Computed values

Compound	Symmetry	System	Method	V/N [Å3/atom]	observed
SiO2	Pna21	-1.5% uniaxial strain along [001]	PET-MAD-S 1.6 (machine-learned potential)	15	unstrained SiO2 (P3221): volume = 12.55 Å³/atom (diffraction)
Al3B3N4Sb2	Cm, no. 8	-	LDA	14	-
TaSi4C5	R3m	-	PBEsol	11	-
WB4	Immm, no. 71	-0.75% biaxial strain in the (001) plane	PBEsol	8	unstrained WB4 (P63/mmc): volume = 7.42 Å³/atom (diffraction)
Ga4P3As	R3m	-	GFN1-xTB (tight binding)	23	-
NaSnP	P6_3mc, no. 186	-	PBEsol	25	-
ZnBi2SnO6	R3, no. 146	+0.5% uniaxial strain along [11-20]	MACE-MPA-0 (machine-learned potential)	14	-
Pd	Fm-3m	+2% biaxial strain in the (001) plane	PBEsol	15	unstrained Pd (Fm-3m): volume = 14.71 Å³/atom (diffraction)
GeBi4Te7	P-3m1, no. 164	-	rev-vdW-DF2	33	-
AgSiF6	P-1, no. 2	-	PBE	13	-
GeSe2	P6_222, no. 180	-	r2SCAN+rVV10	34	-
CdCoF4	P4/mmm, no. 123	-	MACE-MPA-0 (machine-learned potential)	12	-
Ba4Zr3TiO12	P4/mmm, no. 123	-	r²SCAN	14	-
MnCuCd2	P4/mmm, no. 123	-	PBE	17	-
HfZr2TiN4	Pmm2, no. 25	+2% uniaxial strain along [100]	PET-OMat-S (machine-learned potential)	12	-
zinc-blende GaSb	F-43m, no. 216	-	TPSS	29	-